DFT results

HSE06@PBE predicts that GeSi5 (Imm2, no. 44) (+3% axial strain in the [001] direction) has a theoretical smallest direct gap of 1.734 eV.
DFT-LDA predicts that L12 Fe3Ga (-0.8% axial strain in the [001] direction) has a theoretical band gap of 0.00 eV.
GGA-PBE predicts that KAgN2O4 (Cm, no. 8) (remark: doubtful) has a mean electron effective mass of 3.77 electron masses.
PET-MAD-S 1.6+D3(BJ) (machine-learned potential) gives ordered MoS0.75Se0.75Te0.5 (Pm, no. 6) (-3% (001) biaxial strain) an energy relative to the unstrained cell of 22.48 meV/atom and a mean in-plane stress, positive in tension of -6.198 GPa.
Experimentally, HfO2 (monoclinic, P21/c) has a formation enthalpy of -1144.7 kJ/mol (298 K). GGA-PBEsol predicts that HfO2 (hafnium oxide) (P3_121, no. 152) (remark: doubtful) has a formation energy of -3.25 eV per atom.
GGA-PBE gives ordered AgIn0.5Ga0.5O2 (P2/m, no. 10) a theoretical band gap of 0.18 eV.
MACE-MPA-0 (machine-learned potential) gives NiNaF3 (Pm-3m, no. 221) (remark: without LO-TO splitting) a highest zone-center phonon frequency of 485 cm⁻¹.
HSE06@PBE gives a free-standing 2D crystal of ordered HfS1.5Se0.5 an electron affinity of 4.73 eV.
MACE-MPA-0 (machine-learned potential) gives ordered ZnGa1.5Al0.5O4 (R-3m, no. 166) (-1.5% (0001) biaxial strain) an energy relative to the unstrained cell of 5.335 meV/atom and a mean in-plane stress, positive in tension of -5.523 GPa.
GGA-PBE predicts that Pb2TiSnO6 (Pmm2, no. 25) (+1% axial strain in the [100] direction) has a volume of 13.8 Å³ per atom.
When Ir (Fm-3m) is measured, the volume is 14.15 Å³/atom (diffraction). SCAN predicts that fcc iridium has a volume of 13.6 Å³ per atom.
Experiment gives BP (F-43m) an electronic permittivity of 8.6 (zincblende) and a refractive index of 3.26 (at 514.5 nm, 298 K, Brewster angle). GGA-PBEsol gives cubic boron phosphide a mean electronic relative permittivity of 9.302, a long-wavelength refractive index (mean over directions) of 3.050 and a birefringence (extraordinary less ordinary index) of 0.000.